First-principles data

Within r²SCAN+U+rVV10, Mn4SiO4(TeO3)Cl2 (P21/m, no. 11) is found to have an average volume per atom of 15 Å³/atom. In the lab, it shows a volume of 14.83 Å³/atom (293 K, diffraction).